Calculated properties

Calculations on MoCSi in I4mm (biaxial ε∥ = +1.6%, (001) plane) with PET-OMat-S (machine-learned potential) (remark: without LO-TO splitting) yield a highest optical phonon frequency at Γ of 468 1/cm. With MACE-MPA-0 (machine-learned potential), we obtain for RuNiCuAl3 in P3m1 (remark: without LO-TO splitting) a highest optical phonon frequency at Γ of 334 1/cm. Calculations on In5GaSbAs5 in Cm with MACE-MPA-0 (machine-learned potential) (remark: without LO-TO splitting) yield a highest optical phonon frequency at Γ of 217 1/cm. Calculations on Ti2PdZn in P4/mmm with PET-OMAD-S (machine-learned potential) (remark: doubtful: it relaxed to a cell whose proportions differ from the given one's by over 8%; without LO-TO splitting) yield a highest optical phonon frequency at Γ of 265 1/cm. With PBE+D3(BJ), we obtain for cubic GaP (+3% [110]/[001] shear strain) (remark: without LO-TO splitting) a highest optical phonon frequency at Γ of 366 1/cm. In the lab, unstrained GaP (F-43m) shows a highest zone-centre phonon of 366 cm⁻¹ (300 K, infrared reflectivity). Calculations on CoCu3 in I4/mmm with PET-OMat-S (machine-learned potential) (remark: without LO-TO splitting) yield a highest optical phonon frequency at Γ of 260 1/cm. Calculations on ScTaNO in P-6m2 with MACE-MPA-0 (machine-learned potential) (remark: without LO-TO splitting) yield a highest optical phonon frequency at Γ of 540 1/cm. Calculations on TaRu3O8 in Cmmm with MACE-MPA-0 (machine-learned potential) (remark: without LO-TO splitting) yield a highest optical phonon frequency at Γ of 664 1/cm. Calculations on 1T-HfS2 in P-3m1 (+2% uniaxial strain along [1-100]) with PBE+D3(BJ) (remark: without LO-TO splitting) yield a highest optical phonon frequency at Γ of 327 1/cm. When unstrained HfS2 (1T, P-3m1) is measured, the highest zone-centre phonon is 340.2 cm⁻¹ (300 K, Raman scattering). Calculations on AuMnSi in F-43m with DFT (PBE) (remark: without LO-TO splitting) yield a highest optical phonon frequency at Γ of 224 1/cm. With PET-OMAD-S (machine-learned potential), we obtain for Pt2Mg3 in P63/mmc (remark: without LO-TO splitting) a highest optical phonon frequency at Γ of 276 1/cm. With DFT (PBE), we obtain for Na2AgInP2 in P-4m2 (remark: without LO-TO splitting) a highest optical phonon frequency at Γ of 270 1/cm. Calculations on Na4Sb3Br3 in Cm with PET-OMAD-S (machine-learned potential) (remark: without LO-TO splitting) yield a highest optical phonon frequency at Γ of 195 1/cm. With PBE+D3, we obtain for AgLiCl2 in R-3m (+1% [0001] uniaxial strain, lateral dimensions fixed) (remark: without LO-TO splitting) a highest optical phonon frequency at Γ of 311 1/cm. Calculations on In2AlGaSe6 in R3 with MACE-MPA-0 (machine-learned potential) (remark: without LO-TO splitting) yield a highest optical phonon frequency at Γ of 241 1/cm. Calculations on PbCdF4 in P4/mmm with DFT-LDA (remark: doubtful; without LO-TO splitting) yield a highest optical phonon frequency at Γ of 380 1/cm. Calculations on ScCuSTe in Pmm2 (-2% uniaxial deformation along [001]) with r2SCAN meta-GGA (remark: without LO-TO splitting) yield a highest optical phonon frequency at Γ of 373 1/cm. With r2SCAN meta-GGA, we obtain for CdHgBe2S4 in P3m1 (remark: without LO-TO splitting) a highest optical phonon frequency at Γ of 642 1/cm. With r2SCAN meta-GGA, we obtain for YGa2N3 in P3m1 (remark: without LO-TO splitting) a highest optical phonon frequency at Γ of 718 1/cm. With DFT (PBEsol), we obtain for PdAu in R-3m (remark: without LO-TO splitting) a highest optical phonon frequency at Γ of 200 1/cm. With SevenNet-l3i5 (machine-learned potential), we obtain for LiNa2CuSe2 in P-6m2 (remark: without LO-TO splitting) a highest optical phonon frequency at Γ of 424 1/cm. With DFT (PBE), we obtain for rutile NiF2 in P42/mnm (biaxial ε∥ = +3%, (001) plane) (remark: doubtful; without LO-TO splitting) a highest optical phonon frequency at Γ of 372 1/cm. Calculations on Sr3CaSe4 in Cmmm (biaxial ε∥ = -2.4%, (001) plane) with DFT (PBE) (remark: without LO-TO splitting) yield a highest optical phonon frequency at Γ of 196 1/cm. With r2SCAN meta-GGA, we obtain for InGa2Sb3 in P3m1 (remark: without LO-TO splitting) a highest optical phonon frequency at Γ of 216 1/cm. With PET-OMat-S (machine-learned potential), we obtain for BaSrBiCl in P4/mmm (remark: without LO-TO splitting) a highest optical phonon frequency at Γ of 114 1/cm. With DFT-LDA, we obtain for rock-salt TiN in Fm-3m (+1.5% uniaxial deformation along [110]) (remark: without LO-TO splitting) a highest optical phonon frequency at Γ of 558 1/cm. Calculations on Fe4Pd in I4/mmm with PET-OMat-S (machine-learned potential) (remark: without LO-TO splitting) yield a highest optical phonon frequency at Γ of 274 1/cm. Calculations on Li2CO3 in P63/mcm with MACE-MPA-0 (machine-learned potential) (remark: without LO-TO splitting) yield a highest optical phonon frequency at Γ of 1370 1/cm. In the lab, Li2CO3 (C2/c) shows a highest zone-centre phonon of 1468 cm⁻¹ (powder, ATR infrared spectroscopy). Calculations on LiZnPS4 in I-4 with PET-MAD-S 1.6 (machine-learned potential) (remark: without LO-TO splitting) yield a highest optical phonon frequency at Γ of 530 1/cm. With DFT-LDA, we obtain for BN in Fmm2 (-2.4% uniaxial deformation along [100]) (remark: without LO-TO splitting) a highest optical phonon frequency at Γ of 1461 1/cm. Experiment gives unstrained BN (hexagonal, P63/mmc) a highest zone-centre phonon of 1370 cm⁻¹ (Lorentz oscillator parameters from literature infrared data). With PET-OMat-S (machine-learned potential), we obtain for WTeO6 in P4/mmm (remark: without LO-TO splitting) a highest optical phonon frequency at Γ of 894 1/cm. Calculations on Li2HOI in Pnma (+3.6% [100]/[010] shear strain) with DFT (PBE) (remark: without LO-TO splitting) yield a highest optical phonon frequency at Γ of 3564 1/cm.